Ge1 Li2 Pb1 S4 (I$\bar{4}$2m, no. 121), Si substituting for Ge, on 1 of 4 sublattice sites / HSE06@PBE / calculated max. energy gap near E$_F$: 3.021 eV / calculated energy separation between the highest filled and lowest empty states: 3.021 eV [lab value: undoped Ge1 Li2 Pb1 S4 (I-42m): band gap = 2.41 eV]
Ag1 Li3 (Fm$\bar{3}$m, no. 225) / DFT-LDA / density of electronic states g(E) within roughly 0.4 eV on either side of the Fermi level: 0.363 states/eV per atom
Al1 Br4 Li1 (Cmmm, no. 65) / PW91 (remark: doubtful: it includes the strain energy of another functional's geometry) / formation enthalpy: -1.30 eV/atom
3C-SiC (F$\bar{4}$3m, no. 216) / MEAM (force field) / ΔE$_{mix}$ vs. Fd$\bar{3}$m C and Fd$\bar{3}$m Si: -375.3 meV/atom
ordered Mg$_{0.25}$Cd$_{0.25}$Zn$_{0.5}$O (Amm2, no. 38), (010) surface plane, 4.0 Å thick / PBE+D3(BJ) / workfunction: 5.61 eV
Rb3KSe2Br12 (P-4m2) / DFT (PBE) (remark: doubtful) / m$_h$* (harmonic average over directions): 1.237 m_e
Cd3 S2 Te1 (Cmc2$_1$, no. 36) / DFT (PBEsol) / highest zone-center phonon frequency of the computed cell: 283.4 1/cm / alloy formation enthalpy from the P63mc parent compounds CdS and CdTe: 14.05 meV/atom
ordered BiSbSe$_{0.5}$Te$_{2.5}$ (C2/m, no. 12) / DFT-LDA (remark: doubtful: the gap is so narrow that the bands may be crossed or inverted) / calculated band gap: 0.07 eV
Pt3 Sc2 Si2 (Pbam, no. 55), (010) surface plane, 8.7 Å thick / DFT (PBE) (remark: doubtful: it includes the strain energy of another functional's geometry) / surface formation energy: 1.89 J/m²
Ba1 S1, (110) surface slab, approx. thickness 11 Å, Pb instead of the outermost Ba / HSE06@PBE / EA: 4.43 eV
ordered MgGa$_{0.5}$Al$_{1.5}$O$_4$ (C2/m, no. 12), neutral H in an interstitial position, vs. pure elements, 28 atoms/cell / MACE-MPA-0 (machine-learned potential) / energy of formation: 1.67 eV
Br4 Cu1 Ga1 (P2/m, no. 10) / PBE+D3(BJ) / volume per atom: 24.7 Å³/atom